How well do first-principles methods describe YBr3 (R-3)?

Lattice constant a: lab: 7.072 Å (BiI3 type) | calculated: r2SCAN+D3(BJ) 7.087 Å; HSE06+D3 7.14 Å
Formation energy: lab: -845.6 kJ/mol, or -2.191 eV/atom (formation enthalpy, 298 K, solution calorimetry in 4 N HX) | calculated: HSE06+D3 -2.101 eV/atom; BEEF-vdW -2.137 eV/atom; r2SCAN+D4 -2.15 eV/atom; rVV10 -2.192 eV/atom; r2SCAN+rVV10 -2.132 eV/atom; r2SCAN+D3(BJ) -2.369 eV/atom; HSE06+D3(BJ) -2.333 eV/atom
Density: lab: 3.95 g/cm³ (FeCl3 type) | calculated: r2SCAN+D3(BJ) 3.934 g/cm³; r2SCAN+D4 3.87 g/cm³; r2SCAN+rVV10 3.99 g/cm³; HSE06+D3 4.13 g/cm³
Lattice constant c: lab: 19.15 Å (BiI3 type) | calculated: HSE06+D3 19.79 Å; r2SCAN+D3(BJ) 19.13 Å
Cohesive energy: lab: 4.12 eV per atom (heats of formation) | calculated: r2SCAN+rVV10 4.33 eV/atom